Task: estimate the PBE+D3(BJ) result for SnGeS₂Te₂ (Pm).
Answer: enthalpy of formation -0.18 eV/atom

Q: What does GGA-PBE give for Rb₄Ni₆AuSn₂ (R-3m)?
A: The enthalpy of formation is 0.22 eV/atom.

Q: What does GGA-PBEsol give for rock salt lutetium monosulfide (Fm-3m)?
A: The enthalpy of formation is -2.01 eV/atom.
Experiment gives it a formation enthalpy of -416.6 kJ/mol (powder, 298 K, Knudsen effusion mass spectrometry with Gibbs-Duhem integration).

Q: What does r²SCAN give for HfGe3O8 (Immm) (remark: doubtful: it includes the strain energy of another functional's geometry)?
A: The enthalpy of formation is -2.28 eV/atom.

Q: What does MACE-MPA-0+D3(BJ) (machine-learned potential) give for GaB₃N₃P (Cm)?
A: The enthalpy of formation is -0.41 eV/atom.

Task: estimate the rev-vdW-DF2 result for cristobalite-like germanium(IV) selenide (I-42d).
Answer: enthalpy of formation -0.22 eV/atom
Experimentally, GeSe2 (P21/c) has a formation enthalpy of -102 kJ/mol (by combustion calorimetry in fluorine).

Task: estimate the PBE+U result for Ag₃CrO₃ (P4₂/mnm).
Answer: enthalpy of formation -0.77 eV/atom

Task: estimate the WC result for MgSc₂Si₂ (P4mm) (remark: doubtful: it includes the strain energy of another functional's geometry).
Answer: enthalpy of formation -0.04 eV/atom

Q: What does GGA-PBE give for Lu₂NbVO₈ (I-4) (remark: doubtful: it includes the strain energy of another functional's geometry)?
A: The enthalpy of formation is -3.02 eV/atom.

Task: estimate the GGA-PBEsol result for BaSrHfTiO₆ (I-4).
Answer: enthalpy of formation -3.36 eV/atom

Q: What does AM05 give for AgCu₃O₂ (R-3m)?
A: The enthalpy of formation is -0.26 eV/atom.

Task: estimate the LAK result for ditantalum pentoxide (Ta₂O₅) (C2/m) (remark: doubtful: it includes the strain energy of another functional's geometry).
Answer: enthalpy of formation -3.07 eV/atom
Experiment gives Ta2O5 (β, orthorhombic) a formation enthalpy of -2045.3 kJ/mol, or -3.0283 eV/atom.

Q: What does MACE-MPA-0 (machine-learned potential) give for α-MnTe (P63/mmc)?
A: The enthalpy of formation is -0.14 eV/atom.
Experiment gives MnTe (P63/mmc) a formation enthalpy of -109 kJ/mol (at 298 K, from electromotive forces at 300–450 K).

Q: What does GGA-PBE give for Cu₉InSnSb (P4mm)?
A: The enthalpy of formation is 0.06 eV/atom.

Task: estimate the DFT-LDA result for Hf₂Zr₂SnO₁₀ (R-3m) (remark: doubtful: it includes the strain energy of another functional's geometry).
Answer: enthalpy of formation -3.60 eV/atom

Q: What does SevenNet-l3i5 (machine-learned potential) give for Mg4ZnO5 (I4/mmm)?
A: The enthalpy of formation is -2.42 eV/atom.

Task: estimate the GGA-PBEsol result for YScTi2O6 (P21/c).
Answer: enthalpy of formation -3.15 eV/atom

Q: What does PW91 give for KNaNiF₄ (I4mm) (remark: doubtful: it includes the strain energy of another functional's geometry)?
A: The enthalpy of formation is -2.55 eV/atom.

Q: What does SevenNet-l3i5 (machine-learned potential) give for Pb₂SnTiO₆ (Amm2)?
A: The enthalpy of formation is -1.84 eV/atom.

Task: estimate the GGA-PBE result for InSc₂N₃ (Immm).
Answer: enthalpy of formation -1.13 eV/atom

Q: What does GGA-PBE give for PbC₃O₈ (Immm) (remark: doubtful: it includes the strain energy of another functional's geometry)?
A: The enthalpy of formation is 0.39 eV/atom.

Q: What does MACE-MPA-0 (machine-learned potential) give for NbSiC2 (P3m1)?
A: The enthalpy of formation is -0.06 eV/atom.

Q: What does AM05 give for MgZnSe2 (Fd-3m)?
A: The enthalpy of formation is -0.78 eV/atom.

Task: estimate the revTPSS result for VWC₂ (Pmm2).
Answer: enthalpy of formation -0.21 eV/atom

Q: What does SevenNet-l3i5 (machine-learned potential) give for TaTiS3Te (P3m1) (remark: doubtful: it includes the strain energy of another functional's geometry)?
A: The enthalpy of formation is -0.90 eV/atom.

Task: estimate the GGA-PBE result for Co4GeSi3 (R3).
Answer: enthalpy of formation -0.47 eV/atom

Task: estimate the GGA-PBEsol result for W₃Mo₂Si₁₀ (Fmmm).
Answer: enthalpy of formation -0.51 eV/atom

Q: What does GGA-PBE give for KYMn2O6 (P-6m2)?
A: The enthalpy of formation is -1.96 eV/atom.

Task: estimate the GGA-PBE result for RuNiSi4 (P4/mmm) (remark: doubtful: it includes the strain energy of another functional's geometry).
Answer: enthalpy of formation -0.30 eV/atom

Q: What does GGA-PBEsol give for MgCdZn₂O₄ (R3m)?
A: The enthalpy of formation is -1.62 eV/atom.

Q: What does optB88-vdW give for hafnium(IV) selenide (HfSe₂) (P6₃/mmc)?
A: The enthalpy of formation is -1.20 eV/atom.

Q: What does GGA-PBE give for Hf₃SiO₈ (P2/m) (remark: doubtful: it includes the strain energy of another functional's geometry)?
A: The enthalpy of formation is -3.24 eV/atom.